Compound & Space group & Case & Functional & Calculated band gap [eV] & expt. \\
\hline
monoclinic ditin trioxide & P2$_1$/c, No. 14 & - & ωB97X & 6.63 & - \\
monoclinic BaPbCdO$_2$Br$_2$ & Cm, No. 8 & - & HSEsol & 3.70 & - \\
orthorhombic CsHO & Cmc2$_1$, No. 36 & on the lattice of RbHO & SOGGA11-X & 7.20 & - \\
tetragonal Cu$_2$AlInSe$_4$ & I$\bar{4}$, No. 82 & - & r²SCAN & 0.69 & - \\
cubic Al$_2$RuCu & Fm$\bar{3}$m, No. 225 & - & PBEsol & 0.00 & - \\
trigonal InAlP$_2$ & P3m1, No. 156 & +1.5% biaxial strain in the (0001) plane & PBEsol+D3(BJ) & 1.47 & Al0.5In0.5P (alloy, F-43m): smallest direct gap = 2.69 eV (film, 5 K) \\
β-cristobalite silicon(IV) oxide & I$\bar{4}$2d, No. 122 & +1.5% biaxial strain in the (110) plane & evGW@r2SCAN & 10.02 & unstrained SiO2 (phase not stated): band gap = 9.0 eV (300 K) \\
monoclinic SbGa$_3$Se$_4$Te$_2$ & Cm, No. 8 & - & GW (G0W0@HSE06) & 1.74 & - \\
rhombohedral GaAl$_2$B$_2$Sb$_5$ & R3m, No. 160 & - & vdW-DF2 & 0.00 & - \\
monoclinic InGaPSb & P2$_1$/m, No. 11 & on the lattice of InAlPSb & r²SCAN & 0.00 & - \\
cubic Mn$_3$Pt & Pm$\bar{3}$m, No. 221 & - & MGGAC & 0.00 & Mn3Pt (cubic L1_2, Pm-3m): band gap = 0 eV (metallic, no gap) \\
orthorhombic SnSiGe$_2$ & Pmm2, No. 25 & - & GAM & 0.00 & - \\
YTeBr & P4/nmm & on the lattice of YTeCl & HSE06 & 1.16 & - \\
orthorhombic SrPbO$_2$ & Pmmn, No. 59 & on the lattice of SrSnO2 & PBEsol & 1.13 & - \\
orthorhombic zirconium oxide & Pnma, No. 62 & - & HSE06 & 5.82 & ZrO2 (phase not stated): band gap = 5.8 eV (indirect) \\
orthorhombic ZrV$_2$Mo$_3$ & Cmmm, No. 65 & - & vdW-DF2 & 0.00 & - \\